First-principles data

In experiments on PbCs4Br6 (R-3c), the volume is 42.84 Å³/atom (diffraction).
Task: estimate the PW91 result for rhombohedral PbCs4Br6.
Answer: volume per atom 45 Å³ per atom